Computed values

- CdGeP₂ chalcopyrite, (110) plane strained biaxially by +2.4%: GGA-PBEsol mean atomic volume 22.9 Å3/atom [experimental value: unstrained CdGeP2 (I-42d): volume = 22.15 Å³/atom (diffraction)]
- Ti₄Cr₃C₂N₅ [No. 160], at the lattice parameters of Hf₄Cr₃C₂N₅: r²SCAN density of electronic states g(E) within roughly 0.4 eV on either side of the Fermi level 0.421 states/eV per atom, near-EF spin polarization 27.91 %, maximum local spin moment 2.955 μB
- Hf₅Zn [No. 123]: MACE-MPA-0 (machine-learned potential) elastic constant C44 68.81 GPa, VRH Poisson's ratio 0.340, polycrystalline longitudinal sound velocity 3.634 km/s, isotropic aggregate VS 1.789 km/s, Debye temperature from elastic wave velocities 217.0 K
- BaPb2 [P6/mmm]: GGA-PBEsol density of electronic states g(E) within roughly 0.2 eV on either side of the Fermi level 0.624 states/eV per atom, mean Fermi velocity ⟨vF⟩ 5.748 10⁵ m/s
- U2Ni3Al [P63/mmc]: HSE theoretical band gap 0.00 eV
- Cu₄Ba₂SrCaBi₄ [No. 12]: r²SCAN density of electronic states g(E) within roughly 0.4 eV on either side of the Fermi level 0.168 states/eV per atom
- Sc₄GeSe₃ [No. 13]: PET-MAD-S 1.6 (machine-learned potential) mean atomic volume 20.7 Å3/atom
- CsRb2RhO4 [I-4m2], -2% uniaxial strain along [001]: HSE mean atomic volume 20.9 Å3/atom
- SnPt₂S₃Se₃ [No. 156], -2.4% (0001) biaxial strain, out-of-plane dimension fixed: rVV10 (remark: doubtful: the gap is so narrow that the bands may be inverted) directionally averaged hole effective mass (harmonic mean) 0.607 m_0
- SrAg2Te2 [C2/c]: HSE theoretical band gap 1.82 eV
- Zr2InC MAX phase [P63/mmc]: SG4 density of electronic states g(E) within roughly 0.2 eV on either side of the Fermi level 0.279 states/eV per atom
- NiAg₂Cu₂Ir₂ [No. 1], P1 site ordering, fraction of unlike pairs = 68%: r²SCAN density of electronic states g(E) within roughly 0.4 eV on either side of the Fermi level 1.010 states/eV per atom, relative energy vs. the Cm ordering with 82% heteroatomic pairs -26.87 meV/atom
- WSn2Se6 [P-6m2], on the lattice of WMo2Se6: DFT-LDA density of electronic states g(E) within roughly 0.2 eV on either side of the Fermi level 0.247 states/eV per atom
- Au2ZnO4 [I41/a]: r²SCAN electron effective mass 1.40 m_0
- Pd₃Pt₃Ge₈ [No. 10], P2/m site ordering, fraction of unlike pairs = 100%: r²SCAN formation enthalpy -0.32 eV/atom
- Ag₂MnSO₆ [No. 146]: PBEsol+DMFT highest long-lived on-site d-electron moment in the paramagnetic (PM) phase 2.963 μB, instantaneous d-shell moment (maximum over sites) 3.158 μB